When PbBiO2F [P21/m] is calculated with DFT (r2SCAN) (remark: doubtful), the hole effective mass m_h* harmonically averaged over directions is 1.962 m_e. We ran LDA (VWN) on rutile SnO2 [P42/mnm] (+2% biaxial strain in the (100) plane) and found that its calculated band gap E_g is 0.69 eV. Experiment gives unstrained SnO2 (rutile, P42/mnm) a band gap of 3.5 eV. When CaN2Cl2 [C2/m] is calculated with r2SCAN+rVV10, the volume is 25.4 Å³/atom. We ran GFN1-xTB (tight binding) on ordered Ga0.5Al0.5P0.25Sb0.25As0.5 [Fmm2, No. 42] and found that its bulk modulus K is 64 GPa. We ran hybrid DFT (HSE06) on SrGa2 [P6/mmm, No. 191] and found that its DOS near E_F (about ±0.2 eV) is 0.353 states/eV per atom and its average Fermi velocity is 6.353 10⁵ m/s. When V2AlC [R3m, No. 160] is calculated with DFT-PBEsol, the longitudinal wave velocity of the polycrystalline aggregate is 8.547 km s⁻¹, the aggregate shear-wave velocity V_S is 5.256 km s⁻¹ and the Θ_D (elastic) is 760.6 K. Experimentally, V2AlC (P63/mmc) has a longitudinal speed of sound of 7.989 km/s (polycrystal, ultrasonic speeds of sound), a transverse speed of sound of 4.913 km/s (polycrystal, ultrasonic speeds of sound) and a Debye temperature of 696 K (polycrystal, from elastic constants, ultrasonic speeds of sound). We ran DFT-PBEsol on ordered HgS0.75Se0.25 [I4/mmm, No. 139] (on the lattice of Cd4S3Se) and found that its DOS near E_F (about ±0.2 eV) is 0.452 states/eV per atom. When SrNiCuGa [R3m, No. 160] is calculated with MACE-MPA-0 (machine-learned potential), the C44 is 12.63 GPa, the ν (Hill average) is 0.284, the longitudinal wave velocity of the polycrystalline aggregate is 3.883 km s⁻¹, the aggregate shear-wave velocity V_S is 2.131 km s⁻¹ and the Θ_D (elastic) is 256.6 K. We ran SCAN+rVV10 on LiHfNO [Pmmn, No. 59] and found that its heat of formation is -2.50 eV/atom. When PdAlSb [F-43m] is calculated with DFT-PBEsol (remark: without LO-TO splitting), the highest phonon wavenumber at q = 0 (without LO–TO splitting) is 209 cm⁻¹. When TiW4 [R-3m] (on the lattice of TiTa4) is calculated with DFT (r2SCAN) (remark: without LO-TO splitting), the highest phonon wavenumber at q = 0 (without LO–TO splitting) is 238 cm⁻¹. We ran DFT (LDA) on Ag4CaBi2 [R-3m, No. 166] and found that its heat of formation is -0.20 eV/atom. When rocksalt ZnO [Fm-3m, No. 225] (-1.5% uniaxial strain along [111]) is calculated with r2SCAN+D4, the lowest ω_opt(Γ) (< 0 if imaginary) is 249.5 cm⁻¹, the mean electronic dielectric constant ε_∞ is 4.727, the zero-frequency electronic refractive index (directional average) is 2.174 and the optical birefringence (extraordinary minus ordinary) is -0.015. In the lab, unstrained ZnO (P63mc) shows a refractive index of 2.01 (approximate). In the lab, unstrained ZnO (wurtzite, P63mc) shows an electronic permittivity of 3.7 (298 K). In the lab, unstrained ZnO (zincite, P63mc) shows a size of the birefringence of 0.016 (at 589 nm, natural crystal, 99.63% ZnO). When Co5As [Cmmm, No. 65] is calculated with DFT (LDA), the DOS near E_F (about ±0.2 eV) is 1.148 states/eV per atom, the spin polarisation in the vicinity of the Fermi level is -19.89 % and the maximum atom-resolved spin moment is 1.302 μ_B. When Sr2Bi2O7 [Imma, No. 74] (+1% biaxial strain in the (010) plane, other dimensions held) is calculated with hybrid DFT (HSE06), the lowest ω_opt(Γ) (< 0 if imaginary) is 46.77 cm⁻¹. We ran DFT-PBEsol on CaMg2Sb2 [P-3m1] (+0.5% uniaxial strain along [11-20]) and found that its strain-induced change in total energy is 0.140 meV atom⁻¹ and its uniaxial stress σ (positive in tension) is 0.337 GPa.